DFT results

Compound; Space group; Case; Theory; Remark; Result; experiment
ZnSnF6; R-3, #148; (10-10) facet, 7.6-Å-thick slab; PBEsol; -; ionization potential 8.5 eV; -
K2MgGeSe4; I-42m, #121; (100) facet, 11.9-Å-thick slab; HSE06; -; surface formation energy 0.2 J m⁻²; -
kesterite-type Cu2ZnSnSe4; -; Li on the Cu site (LiCu) (site 1 of 2), 1/8 substitution; r2SCAN+D3(BJ); -; substitution energy E_sub -1.9 eV; -
MgCd3Zn2O6; Pm, #6; Al on the Zn site (AlZn) (site 1 of 2), 1/4 substitution; HSE06; doubtful: it includes the strain energy of another functional's geometry; substitution energy E_sub -3.1 eV; -
Ag2CdSnS2Se2; Fmm2, #42; O on the S site (OS), 1/8 substitution; r2SCAN; -; substitution energy E_sub -0.5 eV; -
La4Ag3Cu; P4/mmm; -; PBEsol; -; calculated band-gap energy 0.0 eV; -
Mg5GaSn; P4/mmm, #123; Cd on the Ga site (CdGa), 1/8 substitution; PBEsol; -; substitution energy E_sub 0.3 eV; -
WPt3; P63/mmc, #194; -; r2SCAN+D3(BJ)+SOC; -; D(E) averaged from about 0.2 eV below to about 0.2 eV above E_F 0.553 states/eV per atom; -
Zr2S; P-3m1, #164; Te on the S site (TeS), 1/9 substitution; r2SCAN-L; -; D(E) averaged from about 0.4 eV below to about 0.4 eV above E_F 0.482 states/eV per atom; -
BaPdGeSi2; I4mm, #107; (100) facet, 8.8-Å-thick slab; rev-vdW-DF2; -; surface formation energy 0.9 J m⁻²; -
Li2TlMnBr6; P-1, #2; (100) facet, 10.4-Å-thick slab; HSE06; doubtful: the cells may differ in a second way, such as a distortion that only some of them made, so their differences needn't come from the stated change; calculated band-gap energy 1.2 eV; -
Ba2Ir2S3O; Pm; -; vdW-DF-cx; doubtful: the cell and its end members may not have kept one structure; ΔH_mix relative to BaIrO2 (Cmcm) and BaIrS2 (Cmcm) 70.66 meV per atom; -
4H-SnS2; -; Li on the Sn site (LiSn), 1/8 substitution; r2SCAN; -; "calculated maximum gap around the Fermi energy 0.754 eV; calculated energy gap between occupied and unoccupied states 0.000 eV"; undoped SnS2 (4-layer polytype, P63mc): band gap 2.22 eV (optical absorption)
BeZnSe2; Pmn21, #31; (010) facet, 7.6-Å-thick slab; HLE17; -; ionization potential 7.1 eV; -
CrIrAl2; Fm-3m, #225; -; PET-OMat-S (machine-learned potential); -; lowest ω_opt(Γ) (< 0 if imaginary) 176.3 1/cm; -
SrPd2Ge2; I4/mmm; (100) surface, 8.7 Å film; PET-OMat-S (machine-learned potential); -; surface formation energy 0.7 J m⁻²; -
SiC; P3m1, #156; Re on the Si site (ReSi) (site 1 of 5), 1/20 substitution; MACE-MPA-0 (machine-learned potential); -; substitution energy E_sub 3.6 eV; -
Au4Ga3Sn3; P3m1, #156; neutral Au vacancy (VAu) (site 4 of 4), calculated in a cell of 40 atoms; PBEsol; -; D(E) averaged from about 0.4 eV below to about 0.4 eV above E_F 0.360 states/eV per atom; -
VNi2Si3; R3m; neutral Ni vacancy (next to 5 Si and 3 V), 24-atom cell; r2SCAN+rVV10; -; D(E) averaged from about 0.4 eV below to about 0.4 eV above E_F 0.477 states/eV per atom; -
VSn2Se6; C2/m, #12; -; r2SCAN+D3(BJ); -; magnetization M 0.1 μB/atom; -
SiSe2; P21/c; Sb substituting for Se (site 2 of 4), 1 in 16; r2SCAN+D3(BJ); -; "cell length a 6.457 Å; b lattice parameter 16.92 Å; c 6.183 Å; ⟨d⟩ from the doped site to its 2 NNs 2.567 Å; ΔV_atom/V_atom 2.032 %"; -
TaWS2Se2; P3m1, #156; neutral Se antisite on the W site (SeW), 24-atom supercell, referenced to the pure elements; rev-vdW-DF2; -; formation enthalpy 4.8 eV; -
NH4At; P-43m; (110) surface, 15.4 Å film; r2SCAN; -; surface formation energy 0.2 J m⁻²; -
SrAu2SnSe4; I222, #23; (010) facet, 11.8-Å-thick slab; SOGGA; -; ionization potential 5.3 eV; -
Ca4MgAu; F-43m, #216; -; r2SCAN+D3(BJ)-ATM+SOC; -; ΔH_f -0.4 eV atom⁻¹; -
In8N3As5; I-4m2, #119; Te on the As site (TeAs) (site 2 of 2), 1/10 substitution; HSEsol; -; D(E) averaged from about 0.4 eV below to about 0.4 eV above E_F 0.074 states/eV per atom; -
WMoO4; P-6m2, #187; +2% biaxial strain in the (0001) plane; rev-vdW-DF2; -; "cell length a 2.881 Å; c 9.927 Å"; -
Ir6Zn5Ge; Cmmm, #65; (010) facet, 6.4-Å-thick slab; PBEsol; -; D(E) averaged from about 0.2 eV below to about 0.2 eV above E_F 0.813 states/eV per atom; -
Zr4Pd3PtIn8; I4/mmm, #139; -; PBEsol; -; incompressibility 120 GPa; -
TiAl2; Pmmn, #59; -; LDA; doubtful: it includes the strain energy of another functional's geometry; ΔH_f -0.2 eV atom⁻¹; -
Cd5ZnS4Se2; P3m1, #156; neutral S vacancy (VS) (site 4 of 4), calculated in a cell of 36 atoms; r2SCAN; -; "calculated maximum gap around the Fermi energy 1.217 eV; calculated energy gap between occupied and unoccupied states 1.217 eV"; -
Pa3As4; I-43d; neutral As vacancy, 28-atom cell, As-rich; rMS-RPBEl; doubtful: it includes the strain energy of another functional's geometry; formation enthalpy 3.2 eV; -